First-principles data

formula & symmetry & case & theory & calculated energy band gap [eV] & experimental value \\
\hline
tetragonal LiAlO₂ (lithium aluminum oxide) & P4₁2₁2, no. 92 & - & B3LYP & 6.91 & - \\
orthorhombic Sr₂SnS₃F₂ & Pnma, no. 62 & - & r²SCAN+rVV10 & 2.49 & Sr2SnS3F2 (orthorhombic): band gap = 3.06 eV \\
Sr2PbO4-type cadmium orthostannate & - & on the r2SCAN structure & G0W0@r²SCAN, plus r²SCAN's shift by spin-orbit coupling & 2.15 & - \\
CrC6O6 & Pnma & - & vdW-DF2 & 3.15 & - \\
buetschliite (K₂Ca(CO₃)₂) & - & - & HSE & 6.17 & - \\
monoclinic Na₂In₂SiS₆ & Cc, no. 9 & - & r²SCAN & 2.85 & band gap = 3.27 eV (monoclinic) \\
elpasolite cesium silver antimony chloride & - & on the r2SCAN+rVV10 structure & HISS & 2.56 & - \\
trigonal BaCu₂GeS₄ & P3₁21, no. 152 & on the r2SCAN structure & HLE17 & 1.64 & band gap = 2.47 eV (powder) \\
rock-salt MnO & Fm-3m & on the r2SCAN+U structure & PBEsol with ACBN0's U's & 2.52 & band gap = 3.6 eV (manganosite) \\
monoclinic strontium chromate & - & on the r2SCAN structure & CAM-B3LYP & 7.46 & band gap = 2.45 eV (monazite-type, optical absorption) \\
cubic Tl₃VS₄ (thallium vanadium sulfide) & I-43m, no. 217 & - & HSE06, corrected for spin-orbit coupling & 2.62 & band gap = 1.76 eV (cubic, photoconductivity) \\
triclinic Rb₂In₂(Te₄O₁₀)(TeO₃)₂ & P-1, no. 2 & - & r²SCAN0 & 5.44 & - \\
orthorhombic CsGdZnTe₃ & Cmcm, no. 63 & - & r²SCANh & 2.34 & band gap = 2.13 eV (single crystal, single-crystal optical absorption) \\
δ-CsPbI3 & Pnma & - & optB88-vdW & 2.44 & - \\
tetragonal magnesium hydride & - & on the r2SCAN structure & DD-r²SCANH & 6.16 & - \\
trigonal Ba₃Bi₂TeO₉ & P-3c1, no. 165 & on the r2SCAN structure & r²SCAN0 & 4.06 & - \\